Simulation summary

Ce2 Cu3 N6 O6 Sr10 (Immm) by DFT-r2SCAN -> cell volume per atom 17.3 A^3/atom
6H-BN (P63mc) by r2SCAN+rVV10 -> cell volume per atom 5.9 A^3/atom [experiment: BN (F-43m): volume = 5.91 Å³/atom (diffraction)]
Cu3 O2 (R-3m) by DFT-r2SCAN -> cell volume per atom 12.6 A^3/atom
In5Te (P-3m1) by r2SCAN+rVV10 -> cell volume per atom 28.3 A^3/atom
Cu5Sb4Te5 (R3m) by DFT-r2SCAN -> cell volume per atom 27.7 A^3/atom
tellurobismuthite (Bi2Te3) by optB86b-vdW -> cell volume per atom 34.7 A^3/atom [experiment: volume = 33.95 Å³/atom (diffraction)]
TlInTaWO6 (Imma) by DFT-r2SCAN -> cell volume per atom 14.8 A^3/atom
F1 La1 Se1 (P63/mmc) by DFT-HSE06 -> cell volume per atom 21.1 A^3/atom